Computed values

Crystal  Space group  System  Method  Remark  Result  experiment
Nb$_2$B$_3$(001) surface  No. 63  6.2 Å thin film  r2SCAN+SOC  doubtful: it includes the strain energy of another functional's geometry  surface energy 3.18 J/m2  -
GaZn$_3$Cu$_4$La$_2$  No. 115  V$_\text{Zn}^{0}$ center (4-fold site), 30 atoms per supercell  r2SCAN+SOC  -  density of electronic states g(E) within roughly 0.4 eV on either side of the Fermi level 0.623 states/eV per atom  -
shandite Sn$_2$Co$_3$Se$_2$  No. 166  Co$_\text{Se}^{0}$ center, 28 atoms per supercell  DFT-PBEsol  doubtful  cell spin magnetic moment 2.867 μ_B  -
NiEuGe$_3$  No. 107  -  DFT-PBEsol  -  magnetic moment 1.35 Bohr magnetons per atom  saturation moment per atom 1.4 μB (BaNiSn3-type tetragonal, single crystal, in a saturating field, 1.8 K, single-crystal magnetisation)
In$_2$Cu$_3$(0001) surface  No. 164  5.4 Å thin film  DFT-r2SCAN  -  surface energy 0.88 J/m2  -
Ba3Au2Ge4  C2/m  -  DFT-PBEsol  -  Debye temperature (elastic) 217.9 K  -
Ba2SrCaSe3S  Pm  -  DFT-r2SCAN  -  mean atomic volume 31.6 Å³ per atom  -
ZnNi$_3$Ta$_2$(10$\bar{1}$0) surface  No. 194  4.2 Å thin film  DFT-PBEsol  -  density of electronic states g(E) within roughly 0.2 eV on either side of the Fermi level 1.116 states/eV per atom  -
Ca$_3$SiO  No. 74  Bi$_\text{Si}$ center, on 1 of 8 sublattice sites  AM05  -  calculated E$_{LUMO}$ − E$_{HOMO}$ 0.000 eV  -
RbLiZnO2  C2/m  -  BEEF-vdW  doubtful: it includes the strain energy of another functional's geometry  formation energy from the elements -1.58 eV per atom  -
NiRuLaAs$_2$  No. 129  -  PET-OMat-S (machine-learned potential)  -  lowest ω$_{opt}$(Γ) (< 0 if imaginary) 80.79 cm⁻¹  -
RuTi$_3$  No. 225  -  PET-OMat-S (machine-learned potential)  -  B$_0$ 133 GPa  -
BiSbTe$_3$  No. 12  P$_\text{Te}$ center (next to 4 Te), x_P = 16.7%  DFT-r2SCAN  doubtful: it relaxed to a cell whose proportions differ from the given one's by over 8%  density of electronic states g(E) within roughly 0.4 eV on either side of the Fermi level 0.300 states/eV per atom  -
BaIrPdIn2  Cmme  Pb substituting for In (5-fold site), 1 in 12  SCAN+rVV10  doubtful: it includes the strain energy of another functional's geometry  substitutional energy 0.27 eV  -
AuPtScMg(110) surface  No. 216  6.9 Å thin film  MS0  -  density of electronic states g(E) within roughly 0.2 eV on either side of the Fermi level 0.608 states/eV per atom  -
LaYNi2Ge4  Amm2  -  DFT-r2SCAN  -  lattice parameter a 4.184 Å; b lattice parameter 4.217 Å; unit-cell parameter c 16.74 Å; theoretical density 7.149 g/cm³; mean nearest-neighbour distance 2.547 Å; shortest interatomic distance 2.280 Å  -
ZnRh$_2$Hf  No. 123  -  EV93  -  density of electronic states g(E) within roughly 0.4 eV on either side of the Fermi level 0.182 states/eV per atom  -
Pt$_7$Mg$_3$  -  (100)-cut slab, ≈14-Å-thick layer, film plane {110} in the underlying cubic frame, outermost Mg exchanged for In  DFT-PBEsol  -  density of electronic states g(E) within roughly 0.2 eV on either side of the Fermi level 0.573 states/eV per atom  -
Al3BP3As  Pmm2  -  DFT-HSE06  -  lattice parameter a 3.696 Å; b lattice parameter 3.708 Å; unit-cell parameter c 21.75 Å; theoretical density 2.893 g/cm³; mean nearest-neighbour distance 2.268 Å; shortest interatomic distance 2.128 Å  -
NiMoV$_2$  No. 123  -  DFT-HSE06  -  density of electronic states g(E) within roughly 0.4 eV on either side of the Fermi level 0.800 states/eV per atom  -
Fe$_4$Ca$_4$P$_4$CN$_3$  No. 107  -  r2SCAN-L  -  density of electronic states g(E) within roughly 0.4 eV on either side of the Fermi level 0.455 states/eV per atom  -
MoSc$_2$O$_6$  No. 136  Sc$_\text{Mo}^{0}$ center, 36 atoms per supercell  DFT-r2SCAN  -  cell spin magnetic moment 2.943 μ_B; max. atomic spin moment m$_s$ 0.497 μ_B  -
PtRu$_2$Ti$_3$(110) surface  No. 123  8.8 Å thin film  DFT-r2SCAN  -  surface energy 2.01 J/m2  -
Sc$_3$Si$_2$  No. 127  Al$_\text{Si}$ center, on 1 of 12 sublattice sites  DFT-PBEsol  -  substitutional energy 1.22 eV  -
GaPtRh$_6$  No. 12  -  vdW-DF2  -  density of electronic states g(E) within roughly 0.4 eV on either side of the Fermi level 1.237 states/eV per atom  -
Mg$_5$Sb  No. 65  Sn$_\text{Mg}$ center (site 2 of 3), on 1 of 30 sublattice sites  rMS-RPBEl  -  density of electronic states g(E) within roughly 0.4 eV on either side of the Fermi level 0.406 states/eV per atom  -
GaPd$_2$RhSc$_4$  No. 166  Al$_\text{Ga}$ center, on 1 of 4 sublattice sites  DFT-HSE06  -  substitutional energy 0.42 eV  -
Al$_6$Co$_5$Fe  No. 65  -  DFT-HSE06  -  calculated E$_g$ 0.00 eV  -
AgAu$_4$Ni  No. 123  -  DFT-r2SCAN  -  lattice parameter a 2.906 Å; unit-cell parameter c 11.57 Å; theoretical density 16.23 g/cm³; mean nearest-neighbour distance 2.768 Å; shortest interatomic distance 2.633 Å  -
In5Ga3Se5S3  P3m1  Hg substituting for Ga (site 2 of 3), 16.7% Hg  HSE06+D3(BJ)  doubtful  cell spin magnetic moment 0.333 μ_B; max. atomic spin moment m$_s$ 0.110 μ_B  -
hexagonal diamond silicon(10$\bar{1}$1) surface  -  H-capped slab of thickness 7.3 Å  DFT (LDA)  doubtful: it includes the strain energy of another functional's geometry  E$_{surf}$ with the bulk solid and H$_2$ molecules as reference states 0.214 J/m2  -
nickel diselenide (NiSe$_2$)  No. 141  (110) facet, 9.7 Å thin film  DFT-r2SCAN  -  density of electronic states g(E) within roughly 0.2 eV on either side of the Fermi level 0.531 states/eV per atom  -